Within MACE-MPA-0 (machine-learned potential), monoclinic CdCo3O4 [No. 6] (remark: not the ground state) is found to have a frequency of the lowest Γ-point optical mode (negative values denote imaginary frequencies) of 68.66 cm-1.

Within DFT (PBE), cubic Ta6PdNi6Ga16 [No. 225] is found to have a unit cell dimension a of 11.95 Å.

Ni2Cu3Co3 [P-6m2] was studied in PET-OMat-S (machine-learned potential), where its bulk modulus K equals 150 GPa.

Within GFN1-xTB (tight binding), B1 InN (uniaxial [001] strain of +1.5%, laterally clamped) (remark: without LO-TO splitting) is found to have a highest Γ-point phonon frequency of 261 cm-1. In the lab, InN (F-43m) shows a highest zone-centre phonon of 457 cm⁻¹ (film, Raman scattering).

Within rSCAN, orthorhombic YNbCoAu [No. 38] is found to have an electronic DOS in a window of about ±0.2 eV centered on the Fermi energy of 0.471 states/eV per atom and a ⟨vF⟩ of 3.795 10⁵ m/s.

Within DFT (PBE), a sheet of TaSSe (+1% biaxial strain in its plane) is found to have an electronic DOS in a window of about ±0.2 eV centered on the Fermi energy of 0.820 states/eV per atom, a strain energy Es of 2.833 meV per atom and an average in-plane stress σ2D (+ tensile, − compressive) of 1.373 N/m.

Within DFT-LDA, Al2PAs [P3m1] (+1% uniaxial strain along [0001]) is found to have a unit cell dimension a of 3.903 Å, a lattice parameter c of 19.35 Å, a mass per unit volume of 3.120 g/cc, a mean nearest-neighbor separation of 2.388 Å, a shortest P–neighbor distance in the first coordination shell of 2.365 Å and a distance from P to its farthest first-shell neighbor of 2.381 Å.

Ge2N2O [Cmc21] (-3% biaxial strain in the (010) plane) was studied in DFT (PBE), where its mean in-plane stress (negative in compression) equals -6.502 GPa.

Within LAK, rock-salt VN [Fm-3m] is found to have an electronic DOS in a window of about ±0.2 eV centered on the Fermi energy of 0.839 states/eV per atom and a ⟨vF⟩ of 4.204 10⁵ m/s.

Within DFT (PBEsol), rhombohedral ScInGa2O6 [No. 146] (+1.5% biaxial (0001) strain at constant perpendicular cell length) is found to have a strain energy Es of 6.708 meV per atom and a mean in-plane stress (negative in compression) of 6.852 GPa.

Within DFT (PBEsol), hexagonal CeNiSn [No. 194] (at p = 1.5 GPa) is found to have an average volume per atom of 20.7 Å^3/atom. In the lab, CeNiSn (Pnma) at ambient pressure shows a volume of 21.77 Å³/atom (diffraction).

tetragonal ordered Sn0.25Si0.75 [No. 115] (-1% (110) biaxial strain) was studied in DFT (PBE), where its frequency of the lowest Γ-point optical mode (negative values denote imaginary frequencies) equals 94.78 cm-1.

Within optB86b-vdW, CaPdCoSb2 [I-4m2] (on the lattice of CaPdCoAs2) is found to have an electronic DOS in a window of about ±0.4 eV centered on the Fermi energy of 0.666 states/eV per atom and a largest local magnetic moment (spin contribution) of 0.617 Bohr magnetons.

rhombohedral ordered Sn0.2Si0.8C [No. 160] was studied in DFT (PBE), where its ε(0) equals 11.2.

tetragonal BiVO4 [No. 125] (-2% (001) biaxial strain) was studied in DFT (PBEsol), where its unit cell dimension a equals 5.474 Å, its lattice parameter c equals 4.892 Å, its mass per unit volume equals 7.339 g/cc, its mean nearest-neighbor separation equals 1.848 Å, its shortest O–neighbor distance in the first coordination shell equals 1.733 Å and its distance from O to its farthest first-shell neighbor equals 1.733 Å. As measured, unstrained BiVO4 (pucherite, Pbcn) has a density of 6.57 g/cm³ (calculated from X-ray cell).

hexagonal HfC2 [No. 191] was studied in DFT (PBE), where its ρλ figure of merit for basal-plane transport equals 6.509 10⁻¹⁶ Ω m² and its ρ × λ parallel to the c axis equals 10.18 10⁻¹⁶ Ω m².